Computed values

* PtRhNi₄ in P4/mmm: r²SCAN mean Bader atomic volume of nickel 10.6 Å³, mean Bader atomic volume of rhodium 14.3 Å³, mean Bader atomic volume of platinum 15.7 Å³
* TeO2 in C2/c: GW (G0W0@r2SCAN) theoretical direct gap Eg^dir 5.30 eV, quasiparticle residue at the top of the valence band 0.78, spectral weight of the quasiparticle peak at the CBM 0.82, theoretical band gap in the presence of spin-orbit coupling 4.23 eV, theoretical smallest direct gap including spin–orbit coupling (SOC) 5.26 eV [lab value: TeO2 (alpha-TeO2 (paratellurite), P41212): smallest direct gap 3.79 eV (powder, diffuse reflectance spectroscopy); TeO2 (α, P41212): optical gap 3.75 eV]
* Ag₂IF·H₂O in P2₁: HSE06 theoretical direct gap Eg^dir 2.24 eV, theoretical band gap in the presence of spin-orbit coupling 2.13 eV, theoretical smallest direct gap including spin–orbit coupling (SOC) 2.13 eV
* Ir₃Ni₃Nb₂ in Pmmm: r²SCAN electronic density of states N(EF) with SO coupling 0.43 per eV per atom, binding energy per atom relative to free atoms (SOC included) 6.15 eV/atom
* Pb₃FeLa₅ in P6₃/mcm: r²SCAN Pb 6s orbital occupancy per atom 1.5, normalized first moment of the occupied Pb 6s projected density of states about EF -8.24 eV, Pb 6p orbital occupancy per atom 2.9, normalized first moment of the occupied Pb 6p projected density of states about EF -1.43 eV
* SiO2 in I-4: r²SCAN electron effective mass 0.58 m₀ [lab value: SiO2 (amorphous): electron mass 0.5 m_e (film, tunnelling effective mass, thermally grown thin oxide, Fowler-Nordheim tunnelling)]
* PtRh₂Hf in P4/mmm: r²SCAN electronic density of states N(EF) with SO coupling 0.55 per eV per atom, binding energy per atom relative to free atoms (SOC included) 6.37 eV/atom
* TiMg₂Sc₂ in I4/mmm: r²SCAN R at λ = 450 nm 54 %, R at λ = 550 nm 64 %, R at λ = 633 nm 63 %, R at λ = 650 nm 63 %
* Re₂AcO₈Br in C2/m: r²SCAN average net Bader charge per Ac atom 2.43 e, average net Bader charge per Re atom 2.97 e, average net Bader charge per O atom -0.96 e, average net Bader charge per Br atom -0.71 e
* CaPd5Sn3 in Cmcm, 119Sn Mössbauer spectrum: r²SCAN mean IS (vs. CaSnO₃ or SnO₂) 1.78 mm/s
* Zn₃ZrMg₂ in P4/mmm: r²SCAN free-carrier plasma frequency 4.56 eV, Fermi-surface rms average of vF 6.20 ×10⁵ m/s, ρλ 15.9 ×10⁻¹⁶ Ω m², smallest intraband plasma frequency 3.46 eV, maximum plasma frequency 5.02 eV, resistivity–mean free path product along the best axis 13.4 ×10⁻¹⁶ Ω m²
* Al₂GdSi₂ in P3̄m1: r²SCAN average net Bader charge per Gd atom 1.48 e, average net Bader charge per Al atom 1.80 e, average net Bader charge per Si atom -2.55 e
* Sn₄OSe₃ in Pmn2₁: r2SCAN+rVV10 shifted to the HSE06 gap n∞ 3.40, high-frequency dielectric constant 11.5, n(589 nm) 4.07, optical anisotropy Δn in the long-wavelength limit 0.056, birefringence at 589 nm 0.261, absorption threshold for vertical transitions at α = 1 μm⁻¹ 1.57 eV
* GdLiO₂ in Pnma: r²SCAN paramagnetic Curie temperature θp -19 K [lab value: GdLiO2 (phase not stated): Curie-Weiss temperature -5 K]
* GaBaN in Pmma: r2SCAN+rVV10 (remark: metallic, and in good metals electrons carry most of the heat) Pugh's ductility index (B/G) 1.43, speed of longitudinal sound waves 3.92 km/s, transverse elastic wave velocity vt 2.36 km/s, Debye velocity 2.61 km/s, θ_Debye 274 K, glass limit of κ_lat 0.60 W m⁻¹ K⁻¹
* Fe4Co2SnSi in P-4m2: r²SCAN nearest-neighbour Co–Si distance 2.43 Å, nearest-neighbour Fe–Co distance 2.43 Å, nearest-neighbour spacing d(Fe–Fe) 2.44 Å, nearest-neighbour Fe–Sn distance 2.57 Å
* Y4Ni3Cu in Pmm2: r²SCAN CIELAB lightness 80, color coordinate a* -1, CIELAB yellow-blue coordinate b* 3, C* (CIELAB color) 3
* ZrTi2Rh4As4 in Pm: r²SCAN free-carrier plasma frequency 1.82 eV, Fermi-surface rms average of vF 1.73 ×10⁵ m/s, ρλ 28.0 ×10⁻¹⁶ Ω m², smallest intraband plasma frequency 1.33 eV, maximum plasma frequency 2.39 eV, resistivity–mean free path product along the best axis 17.2 ×10⁻¹⁶ Ω m²
* Zn₂RuPa in P2₁/m: r²SCAN resistivity × MFP, worst axis 36.4 ×10⁻¹⁶ Ω m²
* SrAg2InF8 in P-1: HSE06 largest unsigned sphere-projected magnetic moment among silver sites 0.34 Bohr magnetons
* β-technetium trichloride: r2SCAN+rVV10 shifted to the HSE06 gap index of refraction at 589 nm for light polarized 8° from the c-axis 2.40, refractive index at 589 nm for light polarized almost perpendicular to the bc plane 3.32, n (E ∥ b, λ = 589 nm) 4.57
* Ag₂Pd₅La in I4/mmm: r²SCAN ε″ (interband, 0.5 eV) 6.2, ε″ (interband, 0.75 eV) 18, ε″ (interband, 1 eV) 39, ε″ (interband, 1.25 eV) 40, ε″ (interband, 1.5 eV) 28, ε″ (interband, 2 eV) 23
* AgYSb₂ in P4/nmm: r²SCAN cell volume per atom 25 Å³/atom
* C₁₈H₂₈CoN₆O₁₂ in P1̄: r2SCAN+rVV10 magnetic moment at the Co site 2.59 Bohr magnetons
* CuPt₉Ta₂ in P4/mmm: r²SCAN DOS at the Fermi level 0.44 per eV per atom
* Rb2RuBr2Cl4 in I4/mmm: r2SCAN+rVV10 shifted to the HSE06 gap ordinary refractive index at 589 nm 1.93, refractive index nc at 589 nm 1.84
* Pd₂Mg₃Sc in Fd3̄m: r²SCAN ħω_p (intraband, unscreened) 3.58 eV, first (lowest) plasmon energy 11.53 eV, plasmonic figure of merit −ε′/ε″ at 633 nm 0.36, solar-weighted absorptance of an optically thick sample 35 %, fraction of daylight transmitted by a 10-nm-thick film 24 %, mean ε2 over 800–2500 nm (interband only, no Drude term) 34
* Al₃Ga₃Zn in P6₃/m: r²SCAN Al 3p orbital occupancy per atom 2.1, normalized first moment of the occupied Al 3p projected density of states about EF -4.65 eV
* AuCeRbTe₃ in Cmcm: r2SCAN+rVV10 average net Bader charge per Rb atom 0.79 e, average net Bader charge per Ce atom 1.68 e, average net Bader charge per Au atom -0.40 e, average net Bader charge per Te atom -0.69 e
* AuTh in Cmcm: r²SCAN mean Bader atomic volume of thorium 25.0 Å³, mean Bader atomic volume of gold 27.7 Å³
* AuRuSr₂N in P4/mmm: r²SCAN real dielectric function ε1(633 nm) -4.3, ε″(633 nm) 9.8
* Al₈Ag₄CaSi in P4mm: r²SCAN ε″ (interband, 0.5 eV) 93, ε″ (interband, 0.75 eV) 56, ε″ (interband, 1 eV) 33, ε″ (interband, 1.25 eV) 17, ε″ (interband, 1.5 eV) 12, ε″ (interband, 2 eV) 15